Compound; Space group; System; Method; Remark; Result; measured
tetragonal PdNiGe; P4/nmm; +0.75% biaxial strain in the (110) plane; r²SCAN; -; mean atomic volume 13.6 Å³ per atom; -
orthorhombic Sr2MnO3; Immm; +0.5% uniaxial strain along [010]; r2SCAN+rVV10; -; total magnetic moment per atom 0.59 μB/atom; -
cubic NbNiCuAl; F-43m; -; SCAN; -; "DOS within ~0.2 eV of EF 0.514 states/eV per atom; ⟨vF⟩ 4.019 10⁵ m/s"; -
2H-Si; -; -; HSE06; -; calculated electronic band gap 0.99 eV; band gap 1.2 eV (4-layer polytype, optical transmission)
MgNiP; P63/mmc; -; r²SCAN; -; DOS within ~0.2 eV of EF 0.524 states/eV per atom; -
CoNiGeSi3; R3m; +1.6% uniaxial strain along [0001], other dimensions held; PBEsol; -; "DOS within ~0.2 eV of EF 0.197 states/eV per atom; strain energy 2.635 meV per atom; stress along the uniaxial loading direction (positive for tension) 4.155 GPa"; -
cubic K2CdF6; Fm-3m; on the lattice of Rb2CdF6; PET-MAD-S 1.6 (machine-learned potential); without LO-TO splitting; top zone-centre optical mode 484 cm^-1; -
SrCaI3Br; C2/m; -; MACE-MPA-0+D3(BJ) (machine-learned potential); -; mean atomic volume 41.0 Å³ per atom; -
GaAl2N3; Cc; -; r²SCAN; -; calculated Eg^dir 3.859 eV; GaAl2N3 (alloy, P63mc): band gap 4.87 eV (film, optical transmittance and reflectance)
cubic MgZn3Te4; P-43m; -1.5% biaxial strain in the (110) plane; r²SCAN; without LO-TO splitting; top zone-centre optical mode 275 cm^-1; -
tetragonal KNaCdS2; I-4m2; -; r2SCAN+D3(BJ); -; heat of formation -1.15 eV atom⁻¹; -
wurtzite-derived Mg2SbN3; -; -; PET-OMat-S (machine-learned potential); -; mean atomic volume 13.9 Å³ per atom; -
tetragonal Sn2SeTe; P4/nmm; -; r2SCAN+SOC; doubtful: it includes the strain energy of another functional's geometry; heat of formation -0.31 eV atom⁻¹; -
monoclinic Zn3Sn3Sb4P2; Cm; -; HSE06; doubtful: it includes the strain energy of another functional's geometry; ΔH_mix relative to ZnSnP2 (R3m) and ZnSnSb2 (R3m) 26.55 meV per atom; -
MgCdO2; R3m; +3.6% biaxial strain in the (0001) plane; r²SCAN; doubtful: two programs disagree under PBEsol; c-axis lattice thermal conductivity at 300 K 14.54 W/m-K; -
Ta3NbRe2; P4/mmm; -; PBEsol+DMFT; -; calculated electronic band gap 0.00 eV; -
tetragonal MoCu3; P4/mmm; on the lattice of TaCu3; PBEsol; doubtful; c-axis ρe-ph at 300 K 26.38 micro-ohm cm; -
trigonal SnSeTe; P-3m1; +3% biaxial strain in the (0001) plane; rVV10; doubtful; "DOS within ~0.2 eV of EF 0.724 states/eV per atom; strain energy 6.284 meV per atom"; -
trigonal NbWSSe3; P3m1; +0.8% biaxial strain in the (0001) plane; GFN1-xTB (tight binding); doubtful: it relaxed to a cell whose proportions differ from the given one's by over 8%; mean atomic volume 18.1 Å³ per atom; -
Zr2MgIn; Pmmm; -; r²SCAN; -; heat of formation -0.22 eV atom⁻¹; -
rhombohedral NaMoCl6; R-3; +3% uniaxial strain along [0001]; PBEsol+DMFT; -; calculated electronic band gap 0.00 eV; -
rock-salt ZnO; Fm-3m; +1.8% shear strain between [110] and [001]; HSE06; -; calculated electronic band gap 2.63 eV; unstrained ZnO (phase not stated): band gap 3.37 eV (intrinsic ZnO)
tetragonal Bi2O2Te; I4/mmm; +1.6% biaxial strain in the (110) plane; LDA (VWN); -; DOS within ~0.2 eV of EF 0.078 states/eV per atom; -
trigonal GaAlBAs3; P3m1; at 10 GPa; r²SCAN; -; ΔV/V -9.196 %; -
MgPo; F-43m; -; r²SCAN; -; mean atomic volume 36.9 Å³ per atom; -
rhombohedral CdZr2N; R-3m; on the lattice of MgZr2N; r²SCAN; -; "in-plane ρλ product 12.89 10⁻¹⁶ Ω m²; ρλ product along [001] 18.30 10⁻¹⁶ Ω m²"; -
monoclinic Ti3VC2Si2; Pm; -; PBEsol; -; heat of formation -0.76 eV atom⁻¹; -
monoclinic RbKLiBi; P21/m; -; SCAN; -; me* 0.13 m_e; -
LaPd4In2; I4/mmm; -; r²SCAN; -; DOS within ~0.2 eV of EF 0.435 states/eV per atom; -
tetragonal Ba3Sc2Cu2O5S2; I4/mmm; -; LDA; -; heat of formation -2.73 eV atom⁻¹; -
trigonal Na2ThCl6; P-31m; -; r2SCAN+D3(BJ); -; "ρ 3.193 g/cm³; mean nearest-neighbour distance 2.719 Å; lattice constant a 7.069 Å; lattice parameter c 5.898 Å; average distance from Cl to its 3 nearest neighbors 2.765 Å"; -
tetragonal Sr2BiF2; I4/mmm; -; r²SCAN; -; lowest ω_opt(Γ) (< 0 if imaginary) 71.26 cm^-1; -